Calculated properties

Crystal, Symmetry, System, Method, Result, expt.
ordered GaSe0.5S0.5, "P63mc, hexagonal", +2% uniaxial strain along [1-100], PBE+D3(BJ), lattice constant a 3.731 Å; lattice constant c 15.61 Å; density 4.474 g/cm³; mean distance to the nearest neighbour 2.411 Å; shortest distance from Ga to its first shell of neighbours 2.373 Å; longest distance from Ga to its first shell of neighbours 2.464 Å, -
InRbS2, "I-42d, tetragonal", -, GGA-PBE, hole mass (harmonic mean over directions) 0.804 m_e, -
ferroelectric LiNbO3, R3c, -, GGA-PBE, static dielectric constant 36.8, "static permittivity = 28 (single crystal, 298 K, component along modulating field)"
MoNbGe2Si2, "F222, orthorhombic", -, r²SCAN, density 7.237 g/cm³; mean distance to the nearest neighbour 2.558 Å; lattice constant a 4.786 Å; lattice constant b 8.629 Å; lattice constant c 8.673 Å; mean distance from the Nb site to its 14 nearest neighbours 2.891 Å, -
VCoO4, "Cmmm, orthorhombic", -, GGA-PBEsol, formation energy -1.82 eV per atom, -
BiLi2AsF12, "P-1, triclinic", -, GGA-PBE, electron effective mass 2.02 electron masses, -
Ni4FeYSe8, "F-43m, cubic", at 3 GPa, GGA-PBE, lattice constant a 10.37 Å; density 6.018 g/cm³; mean distance to the nearest neighbour 2.437 Å; shortest distance from Fe to its first shell of neighbours 2.424 Å; longest distance from Fe to its first shell of neighbours 2.424 Å; change in volume -3.934 %, -
β-Si3N4, -, started as P63/m, AM05, formation energy -1.25 eV per atom, "formation enthalpy = -828 kJ/mol (powder, 298.15 K, fluorine combustion calorimetry)"
LiICl2, "R-3m, rhombohedral", -, PBEsol+D3(BJ), formation energy -0.96 eV per atom, -
GeSi2O6, "C222, orthorhombic", -1.5% uniaxial strain along [001], PET-OMAD-S+D3(BJ) (machine-learned potential), volume 14.5 Å³ per atom, -
Al, Fm-3m, -, GGA-PBEsol, density of states within about 0.2 eV of the Fermi level 0.391 states/eV per atom; mean Fermi velocity 14.86 10⁵ m/s; shear modulus (Hill average) 34.46 GPa; Young's modulus (Hill average) 90.79 GPa; elastic constant C11 121.7 GPa; elastic constant C12 63.44 GPa, "shear modulus = 26 GPa (bulk), Young's modulus = 70 GPa (bulk), C11 = 108 GPa (fcc), C12 = 60.8 GPa (fcc, single crystal)"
ordered InP0.25Sb0.75, "Cm, monoclinic", -, GGA-PBEsol, formation energy -0.08 eV per atom, -